First-principles data

formula; space group; case; method; remark; result; expt.
diamond cubic tin; -; +2% uniaxial strain along [111]; PET-OMat-S (machine-learned potential); -; "E_strained − E_unstrained 2.519 meV/atom; stress along the uniaxial loading direction (positive for tension) 1.137 GPa"; -
B1 barium sulfide; -; at 1 GPa; LDA; without LO-TO splitting; highest Γ-point phonon frequency 160 cm^-1; BaS (Fm-3m) at ambient pressure: highest zone-centre phonon 150 cm⁻¹ (infrared reflection TO mode)
AlGa2InAs4; P-4m2; -; SCAN; -; electron effective mass m* 0.05 m0; -
lithium arsenide; Fm-3m; -; GLLB-SC; -; computed energy band gap 2.49 eV; -
C54 titanium disilicide; Fddd; -; PET-OMAD-S (machine-learned potential); without LO-TO splitting; highest Γ-point phonon frequency 426 cm^-1; -
titanium aluminide; P-6m2; -; r²SCAN; -; "density of states within about 0.2 eV of the Fermi energy 1.156 states/eV per atom; mean Fermi velocity ⟨vF⟩ 3.143 10⁵ m/s; direction-averaged Drude plasma frequency 4.795 eV; ωp (basal plane) 5.292 eV; free-carrier plasma energy in the c direction 3.604 eV; ⟨ρλ⟩ (orientational average) 8.116 10⁻¹⁶ Ω m²"; -
rock-salt sodium chloride; -; -; GW (G₀W₀@PBE); -; computed energy band gap 8.06 eV; band gap 8.97 eV
dicalcium plumbide; Fm-3m; -; WC; -; atomic volume 35.5 Å3/atom; -
ordered K0.25Li0.75Br; Pm-3m; -; PBEsol; -; atomic volume 24.9 Å3/atom; -
TaMoC2; P-3m1; on the lattice of MoVC2; r²SCAN; -; "density of states within about 0.2 eV of the Fermi energy 0.502 states/eV per atom; mean Fermi velocity ⟨vF⟩ 4.340 10⁵ m/s"; -
Al5MoAgTi; P4/mmm; -; PBE; -; "density of states within about 0.2 eV of the Fermi energy 0.486 states/eV per atom; DOS spin polarization near EF 4.65 %; maximum local spin moment 0.717 μB"; -
B1 potassium chloride; -; -; PBEsol; -; electron effective mass m* 0.44 m0; electron mass 0.92 m_e (polaron, cyclotron resonance)